DFT results

monoclinic Mg3CdZn4O8 (Pm, monoclinic), biaxially strained by +1.2% in the (001) plane
functional: DFT (PBE)
energy relative to the unstrained cell: 1.777 meV/atom
mean in-plane stress, positive in tension: 1.984 GPa

monoclinic Ni3In3Sn2 (Pm, monoclinic), at the lattice parameters of Ni3Ag3Sn2
functional: DFT (PBEsol)
theoretical band gap: 0.00 eV

hexagonal ScYO3 (P63/mmc, hexagonal), under an applied pressure of 6 GPa
functional: DFT (PBE)
volume: 13.7 Å³ per atom

rhombohedral In3GaO6 (R32, rhombohedral), +2.25% (10-10) biaxial strain, out-of-plane dimension fixed
functional: DFT (PBEsol)
remark: doubtful
hole mass (harmonic mean over directions): 1.702 m_e
energy relative to the unstrained cell: 12.93 meV/atom

hexagonal WSSe (P-6m2, hexagonal)
functional: optB88-vdW
energy of formation: -0.79 eV per atom

rhombohedral Hf3Ge3N8 (R3, rhombohedral)
functional: HSE06@PBE
theoretical smallest direct gap: 2.371 eV

tetragonal SnGeSi14 (P-42m, tetragonal)
functional: DFT (PBEsol)
remark: doubtful: the gap is so narrow that the bands may be inverted
mean electron mass: 0.26 electron masses

monoclinic PbSn9 (C2, monoclinic)
functional: r2SCAN meta-GGA
energy of formation: 0.12 eV per atom

tetragonal Mn2Fe2CoNi3 (P4mm, tetragonal)
functional: DFT (PBEsol)
largest spin moment on one atom: 2.394 μB

MnP-type palladium monogermanide (Pnma, orthorhombic), uniaxial strain ε = -1.5% along [001]
functional: DFT (PBE)
energy relative to the unstrained cell: 1.214 meV/atom
uniaxial stress, positive in tension: -1.288 GPa

hexagonal InAlTe3 (P63/mmc, hexagonal)
functional: DFT (PBEsol)
elastic constant C11: 53.51 GPa
elastic constant C12: 54.72 GPa
elastic constant C13: 26.48 GPa
elastic constant C33: 95.40 GPa
elastic constant C44: 18.29 GPa

Sb2SeTe2, ultrathin sheet
functional: WC
hole mass (harmonic mean over directions): 0.528 m_e

hexagonal HfAl (P-6m2, hexagonal), uniaxial strain ε = -2% along [1-100]
functional: MS2
theoretical band gap: 0.00 eV

HgZnSe2 (P3m1), -0.8% biaxial strain in the (0001) plane
functional: Stillinger-Weber (force field)
volume: 25.1 Å³ per atom

hexagonal In3NTe3 (P-62m, hexagonal)
functional: r2SCAN meta-GGA
remark: doubtful: it includes the strain energy of another functional's geometry
energy of formation: 0.12 eV per atom

monoclinic MgZn3O4 (Pm, monoclinic), under an applied pressure of 2 GPa
functional: PBE+D3(BJ)
theoretical band gap: 1.29 eV
experiment: MgZn3O4 (alloy, P63mc): band gap = 3.83 eV (film, optical absorption)